| Compound | Space group | System | Method | Remark | Result | experiment |
|---|---|---|---|---|---|---|
| Sc4InAlN6 | #12 | - | PBEsol | - | bulk modulus 211 GPa | - |
| rhombohedral BaBiO3 | - | +1.12% shear strain between [1-100] and [0001] | PET-OMAD-S (machine-learned potential) | doubtful: the cells may differ in a second way, such as a distortion that only some of them made, so their differences needn't come from the stated change | energy relative to the unstrained structure -0.478 meV per atom; shear stress component 0.274 GPa | - |
| CaF2 | Fm-3m | started as Immm | B3PW91 | - | computed smallest direct gap 9.985 eV | smallest direct gap 12.1 eV (far-UV reflectance) |
| ScZr3N4 | #221 | - | AM05 | - | D(E) averaged from about 0.2 eV below to about 0.2 eV above E_F 0.287 states/eV per atom | - |
| CaMgAu2Al | #119 | - | r2SCAN | - | unit-cell parameter a 4.231 Å; length of lattice vector c 11.82 Å; crystal density 7.615 g/cm3; average nearest-neighbor distance 2.771 Å | - |
| Au4S4I3Br | P1 | - | rVV10 | doubtful: it relaxed to a cell whose proportions differ from the given one's by over 8% | atomic volume 28.2 Å³/atom | - |
| WMo2S2Se4 | #8 | +2.4% uniaxial strain along [010] | LDA | - | computed band gap 0.86 eV | - |
| La6MoO12 | R-3 | - | BLYP | doubtful: it includes the strain energy of another functional's geometry | ΔH_f -3.31 eV/atom | - |
| ZrTe2 | #166 | - | optB88-vdW | - | atomic volume 32.7 Å³/atom | - |
| TiSiC2 | P-4m2 | - | r2SCAN | without LO-TO splitting | top zone-centre optical mode 774 1/cm | - |
| In3Al3P2Sb4 | #156 | at 3 GPa | HISS | - | computed smallest direct gap 0.582 eV | - |
| In3N2As | #156 | - | r2SCAN | - | unit-cell parameter a 3.742 Å; length of lattice vector c 9.540 Å; crystal density 6.422 g/cm3; average nearest-neighbor distance 2.239 Å | - |